crystal  space group  case  measured  functional  remark  result
magnesium palladium silicide MgPd2Si2  Cmcm, #63  -  -  r²SCAN  -  near-Fermi-level density of states (DOS, window half-width ≈ 0.4 eV) 0.281 states/eV per atom
Sb2S7  P-1, #2  (001)-plane biaxial strain: -3%  -  PBE0  -  calculated VBM–CBM gap 2.6 eV
Zn8SeTe7  Pmm2, #25  [100]–[001] shear strain: +3.6%  -  DFT-LDA  -  median optical excitation energy 4.263 eV
Sn3Mn3Se2Te4  P3m1, #156  -  -  vdW-DF  -  near-Fermi-level density of states (DOS, window half-width ≈ 0.4 eV) 0.431 states/eV per atom; spin polarization around the Fermi energy -28.92 %; highest spin magnetic moment among all atomic sites 4.631 Bohr magnetons
V-Cr compound VCr7  I4/mmm, #139  under an applied pressure of 6 GPa  -  r²SCAN  -  elastic stiffness constant C33 558.1 GPa; elastic stiffness constant C44 104.7 GPa; VRH Poisson's ratio 0.300; longitudinal sound speed in the polycrystalline material 7.865 km s⁻¹; shear sound speed (polycrystalline) 4.201 km s⁻¹; Debye temperature (elastic) 623.1 K
C8H10ClNO  P-1, #2  -  -  DFT-LDA  doubtful  hole effective mass (harmonic mean over directions) 3.060 m₀
scandium palladium antimonide ScPd5Sb  P4/mmm, #123  -  -  PBEsol+SOC  -  near-Fermi-level density of states (DOS, window half-width ≈ 0.2 eV) 0.213 states/eV per atom
B-Ta2O5  -  -1.5% uniaxial deformation along [100]  unstrained Ta2O5 (Pmmm): volume = 12.73 Å³/atom (diffraction)  r²SCAN  -  atomic volume 12 Å³ per atom
aluminum iron oxide AlFeO3  R-3c, #167  -  AlFeO3 (Pna21): volume = 9.85 Å³/atom (298 K, diffraction)  rigid-ion Morse (force field)  -  atomic volume 9 Å³ per atom
hafnium sulfide HfS3  Cmcm, #63  -  -  DFT-LDA  -  electron effective mass 0.58 m₀
Mg-In-Bi compound Mg2InBi5  I4/mmm, #139  -  -  PET-OMat-S (machine-learned potential)  doubtful: it relaxed to a cell whose proportions differ from the given one's by over 8%  bulk modulus B 43 GPa
CFN  Imm2  at 3 GPa  -  r2SCAN+D3(BJ)  -  electron effective mass 0.80 m₀
chromium boride Cr5B3  I4/mcm, #140  -  band gap = 0 eV (metallic, no gap)  optB86b-vdW  -  calculated VBM–CBM gap 0.0 eV
lithium niobium vanadium sulfide Li2NbVS4  P-6m2, #187  -  -  r2SCAN0  -  calculated VBM–CBM gap 1.3 eV
Mg4SnSiO8  P3m1  -2% uniaxial strain along [1-100]  -  HSE  -  calculated E_g (direct) 4.806 eV
BaSrMgS2I2  Cmcm, #63  -  -  r²SCAN  -  ΔH_f -2.1 eV per atom